Computed values

[PBE+D3(BJ)] In₂Ga₂Se₃Te (space group P3m1): lattice constant a = 3.972 Å, lattice constant c = 16.64 Å
[DFT (r2SCAN)] Hf₂CN (space group P-1), chlorine substitutional on carbon, 1 out of 8 (remark: doubtful): substitution energy = 2.9 eV
[vdW-DF] Nb₃W₂C₂N₃ (space group P3m1): density of states within about 0.4 eV of the Fermi level = 0.167 states/eV per atom
[DFT-PBE] (100)-oriented MnFeNi₂ surface (space group I-4m2), slab thickness = 3.5 Å (remark: not the ground state): density of states within about 0.2 eV of the Fermi level = 1.152 states/eV per atom, spin polarisation near the Fermi level = -69.33 %, largest spin moment on one atom = 4.075 μB
[RPBE] (100)-oriented ZrCuSi₂ surface (space group P4/nmm), slab thickness = 7.4 Å: computed band gap = 0.0 eV
[PET-OMat-S (machine-learned potential)] pyrite-type NiS₂, neutral nickel vacancy, 24-site supercell, μ_Ni at the Ni-rich limit: formation energy = 0.8 eV
[WC] (101)-oriented Hf₂Si surface (space group I4/mcm), slab thickness = 14.0 Å: work function = 3.2 eV
[DFT-PBEsol] Ta₅VC₆ (space group C2/m): density of states within about 0.4 eV of the Fermi level = 0.342 states/eV per atom
[DFT-PBE] B1 ScN: density of states within about 0.2 eV of the Fermi level = 0.021 states/eV per atom
[DFT-PBEsol] SnGe, film, in (100) orientation,, around 11 Å in thickness: work function = 4.3 eV
[PBE+D3(BJ)] BiAsSeTe₂ (space group R3m), freestanding sheet, 1L nanosheet: electron affinity = 4.4 eV
[SevenNet-l3i5 (machine-learned potential)] MgZnO₂ (space group Cmmm): volume = 13 Å³ per atom
[PBEsol0] stranskiite (CuZn₂As₂O₈), (001) slab, slab thickness = 12.6 Å: net magnetic moment = 0.1 μB per atom
[PBE+D3(BJ)] LiCd (space group Fd-3m), (111) surface, 11.2 Å film: density of states within about 0.2 eV of the Fermi level = 0.334 states/eV per atom
[PET-OMAD-S (machine-learned potential)] SnCuPF (space group P4/mmm), neutral tin antisite on the copper site, relative to the pure elements, supercell of 32 atoms: formation energy = -0.1 eV
[DFT-PBE] In₆GaAs₇ (space group P1), neutral indium vacancy (site 1 of 6), relative to the pure elements, supercell of 28 atoms (remark: doubtful: it includes the strain energy of another functional's geometry): formation energy = 2.6 eV
[DFT (LDA)] CsCl, film, in (110) orientation,, ca. 8 Å thick, outermost cesium exchanged for thallium: ionization potential = 6.3 eV
[DFT-PBE] Na₃Ag₂Cl₅ (space group C2/m), lithium substitutional on sodium (site 1 of 2), 1 out of 9 (remark: doubtful): substitution energy = 0.1 eV
[DFT (r2SCAN)] (111)-oriented Mg₃P₂ surface (space group Pn-3m), slab thickness = 13.9 Å: surface energy = 0.5 J/m²
[DFT-PBE] W₂Cr₂PN₃ (space group P3m1): density = 11.06 g/cm³, mean distance to the nearest neighbour = 2.149 Å, lattice constant a = 2.852 Å, lattice constant c = 11.61 Å, mean distance from N to its 6 nearest neighbours = 2.132 Å, mean distance from P to its 6 nearest neighbours = 2.401 Å
[DFT-PBE] (010)-oriented TiCrO₄ surface (space group Cmmm), slab thickness = 13.0 Å: surface energy = 0.4 J/m²
[DFT-PBE] CsCl-type SiCo (space group Pm-3m), platinum substitutional on cobalt, 1 out of 16: lattice constant a = 2.809 Å, mean distance from the doped site to its 8 nearest neighbours = 2.532 Å, change in volume per atom = 2.616 %
[DFT (r2SCAN)] (001)-oriented alpha-cristobalite SiO₂ surface (space group P4₁2₁2), slab thickness = 5.3 Å: ionization potential = 8.2 eV [experiment: SiO2 (amorphous): ionisation energy 9.4 eV]
[GFN1-xTB (tight binding)] In₃GaAlP₅ (space group R3m): shear modulus (Hill average) = 29.13 GPa, Young's modulus (Hill average) = 76.66 GPa, elastic constant C11 = 109.8 GPa, elastic constant C12 = 48.26 GPa, elastic constant C13 = 45.31 GPa, elastic constant C33 = 128.5 GPa
[DFT-PBEsol] TiSiO₄ (space group F-43m), neutral silicon vacancy, 24-atom simulation cell: mean outward shift of the defect site's first shell of neighbours = -0.052 Å, largest shift of a host atom = 0.052 Å
[DFT-PBEsol] rock-salt CsH (space group Fm-3m): volume = 31 Å³ per atom [experiment: volume 32.40 Å³/atom (diffraction)]
[DFT (r2SCAN)] D019 Ti3Ga (space group P63/mmc): volume = 16 Å³ per atom [experiment: volume 16.54 Å³/atom (diffraction)]
[PET-OMat-S (machine-learned potential)] LaYRe4Si2C2 (space group Amm2): bulk modulus = 198 GPa
[HSE06+D4] gamma-GaSe, freestanding sheet, 3-layer slab: electron affinity = 3.7 eV [experiment: GaSe (phase not stated): electron affinity 3.35 eV]
[DFT-PBE] V₂CN (space group P4/mmm): density of states within about 0.2 eV of the Fermi level = 0.678 states/eV per atom, mean Fermi velocity = 4.477 10⁵ m/s
[r²SCAN+D4] (11-20)-oriented NaBiSSe surface (space group R3m), slab thickness = 6.1 Å (remark: doubtful: it includes the strain energy of another functional's geometry): surface energy = 0.7 J/m²
[DFT (LDA)] (110)-oriented MgV₂O₆ surface (space group C2/m), slab thickness = 9.8 Å: computed smallest direct gap = 2.458 eV